{"formula": "ordered Sr₀.₅Ca₀.₅PbS₂", "sg": "P4/nmm, #129", "xc": "r²SCAN", "DOS effective mass of electrons mde [mₑ]": 1.26, "smallest principal value of the conduction-band effective mass tensor [mₑ]": 0.21, "electron effective mass in the heaviest direction [mₑ]": 17.32, "splitting between the lowest and next conduction bands at the conduction band minimum [eV]": 0.03, "DOS effective mass md* for holes [mₑ]": 1.43, "minimum eigenvalue of the hole effective-mass tensor [mₑ]": 0.20}
{"formula": "Cl₃Cr", "sg": "P6₃/mcm, #193", "xc": "r2SCAN+rVV10", "DOS effective mass of electrons mde [mₑ]": 11.60, "smallest principal value of the conduction-band effective mass tensor [mₑ]": 1.94, "electron effective mass in the heaviest direction [mₑ]": 7.44, "splitting between the lowest and next conduction bands at the conduction band minimum [eV]": 0.00, "DOS effective mass md* for holes [mₑ]": 11.39, "minimum eigenvalue of the hole effective-mass tensor [mₑ]": 4.16}
{"formula": "schafarzikite-type O₄Sb₂Zn", "xc": "r2SCAN+rVV10", "DOS effective mass of electrons mde [mₑ]": 4.60, "smallest principal value of the conduction-band effective mass tensor [mₑ]": 0.63, "electron effective mass in the heaviest direction [mₑ]": 3.66, "splitting between the lowest and next conduction bands at the conduction band minimum [eV]": 0.33, "DOS effective mass md* for holes [mₑ]": 6.29, "minimum eigenvalue of the hole effective-mass tensor [mₑ]": 1.89}
{"formula": "LiO₃Sb", "sg": "R3c, #161", "xc": "r²SCAN", "DOS effective mass of electrons mde [mₑ]": 0.48, "smallest principal value of the conduction-band effective mass tensor [mₑ]": 0.39, "electron effective mass in the heaviest direction [mₑ]": 0.54, "splitting between the lowest and next conduction bands at the conduction band minimum [eV]": 4.83, "DOS effective mass md* for holes [mₑ]": 8.51, "minimum eigenvalue of the hole effective-mass tensor [mₑ]": 2.50}
{"formula": "PbS", "sg": "C2/m, #12", "xc": "r²SCAN", "DOS effective mass of electrons mde [mₑ]": 0.78, "smallest principal value of the conduction-band effective mass tensor [mₑ]": 0.32, "electron effective mass in the heaviest direction [mₑ]": 0.52, "splitting between the lowest and next conduction bands at the conduction band minimum [eV]": 0.35, "DOS effective mass md* for holes [mₑ]": 1.31, "minimum eigenvalue of the hole effective-mass tensor [mₑ]": 0.23, "measured": "PbS (Fm-3m): electron mass = 0.1 m_e; PbS (halite, Fm-3m): hole mass = 0.1 m_e (density-of-states)"}
{"formula": "chalcostibite-type CuSbSe₂", "xc": "r2SCAN+D4", "DOS effective mass of electrons mde [mₑ]": 0.79, "smallest vertical gap to the next band up among states near the conduction band edge [eV]": 0.00, "smallest principal value of the conduction-band effective mass tensor [mₑ]": 0.16, "electron effective mass in the heaviest direction [mₑ]": 0.78, "splitting between the lowest and next conduction bands at the conduction band minimum [eV]": 0.02, "DOS effective mass md* for holes [mₑ]": 0.85}
{"formula": "Br₃Sb", "sg": "P6₃, #173", "xc": "r2SCAN+D3", "DOS effective mass of electrons mde [mₑ]": 1.831, "smallest principal value of the conduction-band effective mass tensor [mₑ]": 0.631, "electron effective mass in the heaviest direction [mₑ]": 1.042, "splitting between the lowest and next conduction bands at the conduction band minimum [eV]": 0.46, "DOS effective mass md* for holes [mₑ]": 10.602, "minimum eigenvalue of the hole effective-mass tensor [mₑ]": 3.166}
{"formula": "As₂Mg₂Sr", "sg": "P3̄m1, #164", "xc": "r²SCAN", "DOS effective mass of electrons mde [mₑ]": 1.41, "smallest principal value of the conduction-band effective mass tensor [mₑ]": 0.28, "electron effective mass in the heaviest direction [mₑ]": 1.88, "splitting between the lowest and next conduction bands at the conduction band minimum [eV]": 2.21, "DOS effective mass md* for holes [mₑ]": 1.55, "minimum eigenvalue of the hole effective-mass tensor [mₑ]": 0.62}
{"formula": "HgI₂", "sg": "P3̄m1, #164", "xc": "r2SCAN+rVV10", "DOS effective mass of electrons mde [mₑ]": 1.66, "smallest principal value of the conduction-band effective mass tensor [mₑ]": 0.42, "electron effective mass in the heaviest direction [mₑ]": 0.65, "splitting between the lowest and next conduction bands at the conduction band minimum [eV]": 3.80, "DOS effective mass md* for holes [mₑ]": 3.31, "minimum eigenvalue of the hole effective-mass tensor [mₑ]": 0.59, "measured": "HgI2 (phase not stated): electron mass = 0.37 m_e (single crystal, in the basal plane, 1.2 K, cyclotron resonance), hole mass = 1.03 m_e (single crystal, in the basal plane, 1.2 K, cyclotron resonance)"}
{"formula": "Bi2TeS2", "sg": "R3m", "xc": "r2SCAN+D4", "DOS effective mass of electrons mde [mₑ]": 0.334, "smallest principal value of the conduction-band effective mass tensor [mₑ]": 0.233, "electron effective mass in the heaviest direction [mₑ]": 0.983, "splitting between the lowest and next conduction bands at the conduction band minimum [eV]": 0.94, "DOS effective mass md* for holes [mₑ]": 1.828, "minimum eigenvalue of the hole effective-mass tensor [mₑ]": 0.69}
{"formula": "BS", "sg": "P4₂/m, #84", "xc": "r2SCAN+rVV10", "DOS effective mass of electrons mde [mₑ]": 0.87, "smallest principal value of the conduction-band effective mass tensor [mₑ]": 0.50, "electron effective mass in the heaviest direction [mₑ]": 0.58, "splitting between the lowest and next conduction bands at the conduction band minimum [eV]": 0.48, "DOS effective mass md* for holes [mₑ]": 0.58, "minimum eigenvalue of the hole effective-mass tensor [mₑ]": 0.47, "measured": "BS (R-3m): hole mass = 0.93 m_e (in the basal plane, 295 K, micro-ARPES)"}
{"formula": "Br₃RbSn", "sg": "Pmc2₁, #26", "xc": "r2SCAN+rVV10", "DOS effective mass of electrons mde [mₑ]": 0.52, "smallest principal value of the conduction-band effective mass tensor [mₑ]": 0.09, "electron effective mass in the heaviest direction [mₑ]": 1.59, "splitting between the lowest and next conduction bands at the conduction band minimum [eV]": 0.45, "DOS effective mass md* for holes [mₑ]": 0.31, "minimum eigenvalue of the hole effective-mass tensor [mₑ]": 0.14}